DFT results

We ran PBE+D3 on β-Si3N4 (under biaxial strain of +1.6% in the (0001) plane) and found that its cell volume per atom is 11 Å3/atom. Experimentally, unstrained Si3N4 (P63/m) has a volume of 10.39 Å³/atom (150 K, diffraction).
When L12 Fe3Pt is calculated with DFT (PBEsol), the cell volume per atom is 12 Å3/atom. In experiments on it, the volume is 12.97 Å³/atom (diffraction).
We ran GFN1-xTB (tight binding) on Ti5S8 in C2/m (+1.2% biaxial strain in the (001) plane) (remark: doubtful: it relaxed to a cell whose proportions differ from the given one's by over 8%) and found that its cell volume per atom is 18 Å3/atom.
We ran DFT (PBE) on Sc5AlN6 in C2/m (+2% biaxial strain in the (001) plane) and found that its cell volume per atom is 11 Å3/atom.
When monoclinic In4GaPSb4 in Cm (under biaxial strain of +2% in the (010) plane) is calculated with r2SCAN meta-GGA, the cell volume per atom is 33 Å3/atom.
We ran DFT (PBEsol) on orthorhombic intermetallic AgRu in Pmma and found that its cell volume per atom is 15 Å3/atom.
We ran DFT (PBEsol) on orthorhombic sodium niobium oxide NaNb2O5 in Cmmm and found that its cell volume per atom is 12 Å3/atom.
When AgBiF4 in R-3m is calculated with DFT-LDA, the cell volume per atom is 15 Å3/atom.
When BTaSi2 in R3m (at 8 GPa) is calculated with DFT (PBE), the cell volume per atom is 13 Å3/atom.
When monoclinic sodium copper sulfide Na2Cu4S3 in C2/m (under biaxial strain of +1.2% in the (010) plane) is calculated with SevenNet-0 (machine-learned potential), the cell volume per atom is 17 Å3/atom. In the lab, unstrained Na2Cu4S3 (C2/m) shows a volume of 16.50 Å³/atom (diffraction).
We ran PET-OMat-S (machine-learned potential) on zinc-blende MgSe in F-43m and found that its cell volume per atom is 27 Å3/atom.
When rock-salt TiN (at a pressure of 10 GPa) is calculated with CHGNet 0.3.0 (machine-learned potential), the cell volume per atom is 9 Å3/atom. Experiment gives TiN (Fm-3m) at ambient pressure a volume of 9.49 Å³/atom (diffraction).